Computed values

Experiment gives Si0.5Ge0.5 (alloy, amorphous) an optical gap of 1.43 eV (film, hydrogenated a-Si,Ge:H, about 50 at.% Ge, magnetron sputtered, Tauc plot). We ran DFT (PBE) on the (1 1 0) surface plane of zinc-blende SiGe (3.9 Å film with H-terminated surfaces) and found that its calculated band-gap energy is 2.3 eV.
When a sheet of HfZrS3Se (Cm, no. 8) (1L) is calculated with HSE06@PBE, the calculated band-gap energy is 1.7 eV.
When Al2In2Sb3As (Cmm2) is calculated with r²SCANh, the calculated band-gap energy is 1.1 eV.
We ran HSE06@PBE on a sheet of BiSbS3 (Cm, no. 8) (layer count 3) and found that its calculated band-gap energy is 1.3 eV.
When the (1 0 0) surface plane of AlNO4 (I-4, no. 82) (6.9 Å slab) is calculated with r²SCAN+rVV10, the calculated band-gap energy is 2.7 eV.
When a (111) film of MgAg3 (about 9 Å thick, with lithium in place of the outermost silver) is calculated with RPBE, the calculated band-gap energy is 0.0 eV.
As measured, TiO2 (anatase, I41/amd) has a band gap of 3.29 eV. When baddeleyite titanium dioxide is calculated with DFT (PBEsol), the calculated band-gap energy is 2.2 eV.
We ran DFT (LDA) on the (111) surface of Ir2P (Fm-3m) (19.4 Å film) and found that its calculated band-gap energy is 0.0 eV.
When the (11-20) surface plane of Al5P3As2 (R3m, no. 160) (7.9 Å slab) is calculated with DFT (r2SCAN), the calculated band-gap energy is 1.6 eV.
In the lab, HInO2 (Pmn21) shows an optical gap of 3.7 eV (at an unstated temperature, by diffuse reflectance, on a powder). When HInO2 (Pmn2_1, no. 31) is calculated with HSE06@PBE, the calculated band-gap energy is 3.6 eV.
When beta-LiAg (Pm-3m, no. 221) is calculated with r²SCAN+D3(BJ), the calculated band-gap energy is 0.0 eV.
As measured, bulk AgGaS2 (chalcopyrite, I-42d) has a band gap of 2.76 eV. We ran PBE0@PBE on the (1 1 0) surface plane of tetragonal silver thiogallate (12.0 Å slab) and found that its calculated band-gap energy is 3.5 eV.